At the r²SCAN+rVV10 level, ScZrSb$_2$ (Pmma) shows an enthalpy of formation of -0.97 eV per atom. According to DFT (r2SCAN), Ni$_2$Be$_2$P (I4mm) has an enthalpy of formation of -0.28 eV per atom. According to DFT (r2SCAN), ScSbO$_4$ (I4$_1$md) has an enthalpy of formation of -2.53 eV per atom. According to r²SCAN+U, BiMnO3 (R3) has an enthalpy of formation of -1.68 eV per atom. At the r²SCAN+U level, Ba$_4$SrFeW$_2$O$_{12}$ (P2/m) shows an enthalpy of formation of -2.81 eV per atom. At the DFT (r2SCAN) level, PON (R32) shows an enthalpy of formation of -1.23 eV per atom. Experiment gives PON (alloy, I-42d) a formation enthalpy of -371.7 kJ/mol, or -1.284 eV/atom (298 K, high-temperature solution calorimetry in sodium molybdate melt). At the hybrid DFT (HSE06) level, orthorhombic LaInO$_3$ (Pnma) shows an enthalpy of formation of -2.60 eV per atom. At the DFT (r2SCAN) level, Mg2Fe3Si3N8 (C2) shows an enthalpy of formation of -0.83 eV per atom. According to HSEsol, MgBe$_4$Te$_5$ (I-4) has an enthalpy of formation of -0.57 eV per atom. At the DFT (r2SCAN) level, SmNi2Si2 (I4/mmm) shows an enthalpy of formation of -0.86 eV per atom. According to r²SCAN+U, TaWO$_4$ (Cmmm) has an enthalpy of formation of -2.54 eV per atom. According to r²SCAN+U, Ba$_3$NiO$_4$ (Pmmm) has an enthalpy of formation of -2.40 eV per atom. According to DFT (r2SCAN), CrGeO3 (P-31m) has an enthalpy of formation of -2.01 eV per atom. At the DFT (r2SCAN) level, NiFe$_2$Al$_2$Te$_3$ (P-3m1) shows an enthalpy of formation of -0.28 eV per atom. According to DFT (r2SCAN), Y$_7$Ac$_8$ScO$_{24}$ (P-1) has an enthalpy of formation of -3.75 eV per atom. According to DFT (r2SCAN), Ba$_9$La$_2$Ti$_{12}$O$_{36}$ (Cm) has an enthalpy of formation of -3.43 eV per atom.